{"compound": "ordered SnSe0.8Te0.2", "space_group": "I4/mmm, no. 139", "method": "DFT (r2SCAN)", "average volume per atom [Å³ per atom]": 28.3}
{"compound": "K2WCl4I2", "space_group": "I4/mmm", "method": "vdW-DF3-opt2", "average volume per atom [Å³ per atom]": 29.8}
{"compound": "SrC2", "space_group": "C2/m, no. 12", "method": "MACE-MPA-0+D3(BJ) (machine-learned potential)", "average volume per atom [Å³ per atom]": 19.0, "measured": "SrC2 (I4/mmm): volume = 19.09 Å³/atom (diffraction)"}
{"compound": "GePb5C5Sn", "space_group": "Pmm2", "method": "DFT (PBEsol)", "average volume per atom [Å³ per atom]": 19.9}
{"compound": "ordered GaTe0.5S0.5", "space_group": "P-3m1, no. 164", "system": "+1.6% uniaxial strain along [1-100]", "method": "MACE-MPA-0+D3(BJ) (machine-learned potential)", "average volume per atom [Å³ per atom]": 25.9}
{"compound": "CaInPb", "space_group": "P63/mmc, no. 194", "system": "at 2 GPa", "method": "hybrid DFT (HSE06)", "average volume per atom [Å³ per atom]": 27.4}
{"compound": "BaZnO2", "space_group": "P3121", "system": "+1% uniaxial strain along [0001]", "method": "DFT (r2SCAN)", "average volume per atom [Å³ per atom]": 16.9, "measured": "unstrained BaZnO2 (P3121): volume = 17.00 Å³/atom (diffraction)"}
{"compound": "Zr4Pt2NiPd", "space_group": "Pm, no. 6", "method": "DFT (PBEsol)", "average volume per atom [Å³ per atom]": 18.1}